Computed values

According to r2SCAN, Cr₃GdGe₂ (P6/mmm) has a bulk modulus of 87 GPa. According to PBE, AgRuPu<sub>2</sub> (P4/mmm) has a largest atomic moment of 5.42 μB, a magnetisation of 0.58 T, a size of the spin polarisation at Fermi level of 43 % and a lead of parallel spins over the best other order of -3 meV per magnetic atom. At the HSEsol level, AgCaRbTe<sub>2</sub> (I-4m2) shows a formation energy of -1.1 eV/atom. According to PBE, KI<sub>3</sub> (potassium triiodide) (R-3m) has a magnetic moment of 0.0 μB/atom. According to r2SCAN, Cu<sub>2</sub>ThLiP<sub>2</sub> (P-3m1) has a magnetic moment of 0.0 μB/atom. According to r2SCAN+U, Mg3MnO4 (Pm-3m) has a volume of 10 Å³/atom. According to r2SCAN+rVV10, SnAg<sub>2</sub>RaSe<sub>4</sub> (I222) has a calculated band gap of 0.5 eV. At the PBEsol+DMFT at 600 K with a fixed double counting level, HfCoGe (Pnma) shows a magnetic ions' share of the states at the poorer edge of the gap by DMFT, taken as 0 if there is no gap or a wide band sets it of 0.0 % and a mean lasting moment of the Co atoms by DMFT of 0.3 μB. According to PBE, MnBe<sub>2</sub>LiN<sub>4</sub> (Pmn2<sub>1</sub>) has a density of 3.13 g/cm³, an energy above competing phases of 215 meV/atom and a cohesive energy of 4.68 eV/atom. At the PBE level, HfK<sub>2</sub>Se<sub>3</sub> (C2/c) shows a formation energy of -1.3 eV/atom. At the r2SCAN level, tetragonal CrB (I41/amd) (no spin) shows a bulk modulus of 322 GPa. Experimentally, CrB (Cmcm) has a bulk modulus of 269 GPa (powder, X-ray diffraction under hydrostatic compression). At the r2SCAN+rVV10 level, IrRuNa<sub>2</sub>O<sub>6</sub> (C2/m) shows a density of 6.61 g/cm³, an energy above competing phases of 31 meV/atom, a cohesive energy of 4.67 eV/atom and a states at Fermi level of 0.32 per eV per atom.